Formula, Symmetry, Theory, Volume [Å³/atom], experiment
NiSi4, R-3m, r2SCAN meta-GGA, 15.4, -
LiAu₂Ga, "P4/mmm, no. 123", r2SCAN meta-GGA, 15.9, -
CaTiF₆, "Fm3̄m, no. 225", r2SCAN meta-GGA, 17.5, CaTiF6 (R-3m): volume 16.99 Å³/atom (diffraction)
Li₃Mg₄Ge₄, "P4̄3m, no. 215", r2SCAN meta-GGA, 22.2, -
Na₂ReP₂, "Ibam, no. 72", r2SCAN+rVV10, 21.6, -
L12 YPt₃, "Pm3̄m, no. 221", r2SCAN+rVV10, 17.0, volume 16.93 Å³/atom (diffraction)
Na3Sb(AsF6)2F6, P312, r2SCAN meta-GGA, 13.7, -
SrGaSnH, "P3m1, no. 156", HSE06 hybrid DFT, 22.1, volume 22.59 Å³/atom (diffraction)
PbSi₂O₅, "C2, no. 5", r2SCAN meta-GGA, 14.4, -
TlAgSe, Cmce, r2SCAN+rVV10, 25.0, TlAgSe (Pnma): volume 25.11 Å³/atom (diffraction)
K2MgBr4, I4/mmm, r2SCAN+rVV10, 31.8, -
K₂CN₂, "Cmc2₁, no. 36", r2SCAN meta-GGA, 19.4, -
NbRu₂, "Immm, no. 71", DFT (PBE), 15.3, -
PbB₂O₂F₄, "P1, no. 1", r2SCAN meta-GGA, 12.2, -
CaIrO3-type Al₂O₃, "Cmcm, no. 63", r2SCAN+rVV10, 8.1, Al2O3 (R-3c): volume 8.48 Å³/atom (diffraction)
Cu2ZnSnS4, I-4, r2SCAN meta-GGA, 19.8, "volume 20.02 Å³/atom (293 K, diffraction)"